Calculated properties

Task: estimate the r2SCAN result for Al₆Ga₆Tb₄Li in Im3̄m.
Answer: cell volume per atom 18.9 Å³/atom

Q: What does HSE06 give for Cu₂BaO₄ in Cmmm?
A: The cell volume per atom is 15.8 Å³/atom.

Task: estimate the r2SCAN result for Mn3FeCo4 in P4/mmm.
Answer: cell volume per atom 11.5 Å³/atom

Experiment gives GeSe (Pnma) a volume of 22.57 Å³/atom (diffraction).
Task: estimate the r2SCAN+rVV10 result for GeSe in Cmcm.
Answer: cell volume per atom 26.3 Å³/atom

Q: What does r2SCAN give for CaTi2SnO6 in P21/m?
A: The cell volume per atom is 11.6 Å³/atom.

As measured, SF7B (Pnma) has a volume of 13.77 Å³/atom (diffraction).
Task: estimate the HSE06+D3 result for SF₇B in P2₁/m.
Answer: cell volume per atom 13.5 Å³/atom

Q: What does r2SCAN give for ordered Hf₀.₅Zr₀.₅O₂ in P4̄m2?
A: The cell volume per atom is 11.2 Å³/atom.

Q: What does r2SCAN give for YCo3O6 in C2/m?
A: The cell volume per atom is 10.7 Å³/atom.

Task: estimate the r2SCAN result for Pb4HfTi3O12 in I4mm.
Answer: cell volume per atom 13.3 Å³/atom

Task: estimate the r2SCAN result for V₂PbSrLi₂O₈ in P4̄.
Answer: cell volume per atom 13.8 Å³/atom

Task: estimate the r2SCAN+rVV10 result for Be₂ZnSe₃ in Cc.
Answer: cell volume per atom 18.7 Å³/atom

Experiment gives SiP (Cmc21) a volume of 20.64 Å³/atom (293 K, diffraction).
Task: estimate the r2SCAN result for SiP in P4₂/m.
Answer: cell volume per atom 21.1 Å³/atom

Q: What does r2SCAN+U give for Ti₂CrFe₂O₈ in Pc?
A: The cell volume per atom is 10.3 Å³/atom.

Experimentally, TaLuO4 (P2/c) has a volume of 11.92 Å³/atom (diffraction).
Task: estimate the HSE06 result for M-type TaLuO₄ in C2/c.
Answer: cell volume per atom 11.9 Å³/atom

Q: What does r2SCAN+rVV10 give for TiScTe in Pnma?
A: The cell volume per atom is 20.4 Å³/atom.

Task: estimate the r2SCAN+rVV10 result for Ga₂TlI₃ in P2₁/m.
Answer: cell volume per atom 34.2 Å³/atom

Q: What does r2SCAN+rVV10 give for Sr₂NaSbO in P4/mmm?
A: The cell volume per atom is 24.3 Å³/atom.

Task: estimate the r2SCAN result for Al₁₅Mg₂Ho₂Ca in R3̄m.
Answer: cell volume per atom 18.4 Å³/atom

Q: What does HSE06 give for AgMgVO4 in Pnma?
A: The cell volume per atom is 12.1 Å³/atom.

In the lab, Al2Au (Fm-3m) shows a volume of 18.00 Å³/atom (diffraction).
Q: What does r2SCAN give for purple plague (Al₂Au) in Fm3̄m?
A: The cell volume per atom is 18.1 Å³/atom.

Q: What does HSE06+D3 give for Sc₂SiI₂ in R3̄m?
A: The cell volume per atom is 26.4 Å³/atom.

Task: estimate the HSE06+D3 result for InZnCsAs₂ in Pnma.
Answer: cell volume per atom 25.6 Å³/atom

Q: What does r2SCAN give for In₂Be₃Te₄ in I4̄m2 (treated as non-magnetic)?
A: The cell volume per atom is 25.9 Å³/atom.

In the lab, HgMg2 (Pnma) shows a volume of 21.05 Å³/atom (diffraction).
Q: What does r2SCAN give for HgMg₂ in I4/mmm?
A: The cell volume per atom is 20.8 Å³/atom.

Q: What does r2SCAN give for CsB₂PO₆ in Pna2₁ (treated as non-magnetic)?
A: The cell volume per atom is 13.4 Å³/atom.

Q: What does r2SCAN give for WScB₄ in Cmmm?
A: The cell volume per atom is 9.9 Å³/atom.

Task: estimate the r2SCAN result for NaGaSe2 in C2/c (no spin).
Answer: cell volume per atom 25.1 Å³/atom

Task: estimate the r2SCAN+rVV10 result for AgCuAsP₃ in P2₁/c.
Answer: cell volume per atom 17.8 Å³/atom

Q: What does r2SCAN give for Sn₇As₆Te in R3̄?
A: The cell volume per atom is 24.8 Å³/atom.

As measured, Mg3Sb2 (P-3m1) has a volume of 26.18 Å³/atom (diffraction).
Q: What does r2SCAN+rVV10 give for Mg₃Sb₂ in R3̄c?
A: The cell volume per atom is 27.2 Å³/atom.

Q: What does PBEsol give for HfZrAl6 in I4mm?
A: The cell volume per atom is 16.9 Å³/atom.

Q: What does r2SCAN+rVV10 give for Sb₂OSe₂ in C2/m?
A: The cell volume per atom is 24.0 Å³/atom.